Simulation summary

Experimentally, unstrained Ni2MnSn (Fm-3m) has a saturation moment per atom of 0.97 μB (low-temperature magnetization). LDA (VWN) gives Ni2MnSn (Fm-3m) (on the lattice of Ni2MnGa) a magnetization M of 0.9 μB per atom.

DFT-PBE gives Ba4KOSb3 (I4/mcm) an elastic modulus C33 of 47.22 GPa, an elastic modulus C44 of 17.82 GPa, a Poisson's ratio (Voigt–Reuss–Hill average) of 0.230, a longitudinal wave velocity of the polycrystalline aggregate of 3.123 km/s, a shear sound speed (polycrystalline) of 1.849 km/s and a ΘD (elastic) of 182.8 K.

GFN1-xTB (tight binding) gives ZrMoS4 (P-6m2) (-0.8% biaxial strain in the (0001) plane) (remark: doubtful: it relaxed to a cell whose proportions differ from the given one's by over 8%; without LO-TO splitting) a top zone-centre optical mode of 372 cm-1.

DFT-PBE predicts that CCr2HoSi (Cmcm) has a formation energy per atom of -0.4 eV atom⁻¹.

DFT-PBEsol predicts that cubic GaMo4Se8 (under biaxial strain of +2.4% in the (110) plane, other dimensions fixed) has a magnetization M of 0.1 μB per atom.

In the lab, unstrained CdCl2 (R-3m) shows a band gap of 6.4 eV (single crystal, near-normal-incidence reflectance). DFT (LDA) gives CdCl2 (R-3m) (+1% uniaxial strain along [11-20]) a calculated electronic band gap of 3.3 eV.

PET-MAD-S 1.6 (machine-learned potential) predicts that CNTiW (R3m) has a lowest q = 0 optical phonon frequency ν_opt (minus sign if imaginary) of 166.6 cm-1.

SevenNet-0 (machine-learned potential) gives Ca2O6SnTi (P4/mmm) a bulk modulus B of 162 GPa.

DFT-PBEsol predicts that FeCuMn4O8 (F-43m) has a magnetization M of 0.5 μB per atom.

PET-OMat-S (machine-learned potential) gives cadmoselite (cadmium selenide) (sheared by +2.25% between the [11-20] and [1-100] axes) an E_strain of 0.702 meV per atom and a shear stress of 0.336 GPa.

DFT (LDA) gives manganese iodide (MnI2) (C2/m) (uniaxial strain ε = +1.6% along [010]) a volume of 31 Å³ per atom.

EAM (force field) gives Ta3W5 (Pmmm) a volume of 17 Å³ per atom.

DFT-PBE predicts that GeO6Si2 (C2) (uniaxial strain ε = -1.2% along [100]) has an average electron effective mass of 0.54 m0.

optB88-vdW gives ordered Sr0.5Ca0.5HfO3 (I-42m) a calculated Eg^dir of 4.275 eV.

MACE-MPA-0 (machine-learned potential) predicts that AuCuSn2 (P3m1) has a formation energy per atom of -0.1 eV atom⁻¹.

GW (G0W0 from PBE) gives InNbO4 (P-4m2) a calculated electronic band gap of 3.0 eV.

rev-vdW-DF2 gives Pb2OTe (P-4m2) a mass density of 8.801 g/cm³, a nearest-neighbor distance averaged over all atoms of 2.933 Å, an a-axis lattice constant of 5.050 Å, a cell length c of 4.129 Å and a mean Te-site bond distance (CN = 4) of 2.933 Å.

PBE+U predicts that Fe2MnAsO6 (R3) has a magnetization M of 0.6 μB per atom.

When Mg2Ge (Fm-3m) is measured, the band gap is 0.54 eV (antifluorite, 298 K, indirect). DFT-HSE06 gives cubic magnesium germanide a calculated electronic band gap of 0.5 eV.

PBE+D3(BJ) gives ordered Hf0.5Zr0.5Cl4 (P-1) (-3.6% equibiaxial strain in (100)) a largest Cl–ligand distance in the first coordination shell of 2.663 Å and an εzz (z normal to the (100) plane) of 4.657 %.

PET-OMat-S (machine-learned potential) gives CoFe2Ni2Pt5 (P4mm) (+1% equibiaxial strain in (100)) an E_strain of 3.159 meV per atom and an average in-plane normal stress (+ tensile, − compressive) of 3.663 GPa.

In the lab, Pd3Fe (Cu3Au type, Pm-3m) shows a saturation moment per atom of 1.06 μB (300 K). DFT-PBE predicts that Pd3Fe (P4/mmm) (remark: not the ground state) has a magnetization M of 0.0 μB per atom.

PBE+D3(BJ) predicts that MoReS2Se2 (P3m1) has a DOS near EF (about ±0.2 eV) of 0.477 states/eV per atom.

In the lab, NbN (hexagonal epsilon-NbN, P63/mmc) shows a bulk modulus of 373.3 GPa (ceramic, 300 K, ultrasonic interferometry). DFT-PBEsol predicts that delta′-niobium mononitride has a bulk modulus B of 332 GPa.